compound  space group  lab value  method  bulk modulus [GPa]
Al3P2As  P3m1  -  PET-OMAD-S (machine-learned potential)  78
ZnIrTh  P-62m  -  MACE-MPA-0 (machine-learned potential)  118
ordered Ba2PCl0.2Br0.8  R-3m  -  PET-OMat-S (machine-learned potential)  25
IrCo2PdSi8  P4/mmm  -  MACE-MPA-0 (machine-learned potential)  161
V4BiAgO12  P-1  -  PET-OMAD-S (machine-learned potential)  42
Cu3Co  P-6m2  -  EAM (force field)  139
ordered In0.2Ga0.6Al0.2Sb  R3m  -  DFT (PBE)  43
ordered Zn0.5Hg0.5Se0.5Te0.5  Pmm2  -  PET-OMat-S (machine-learned potential)  42
PbGeO3  Cmcm  PbGeO3 (Pm-3m): bulk modulus 196 GPa (powder, Birch-Murnaghan fit to diamond-anvil-cell P-V data)  PBE+D3(BJ)  109
Ga3SbAs2  P3m1  -  DFT (PBEsol)  62
NbWO4  Cmmm  -  DFT (PBEsol)  279
CdZnS2  R3m  -  PET-MAD-S 1.6 (machine-learned potential)  65